DFT results

* fluorite-type AuIn2, under uniaxial strain of -1.5% in the [111] direction: DFT-r2SCAN volume 23.6 Å³/atom; vs experimental value: unstrained AuIn2 (Fm-3m): volume 22.91 Å³/atom (diffraction)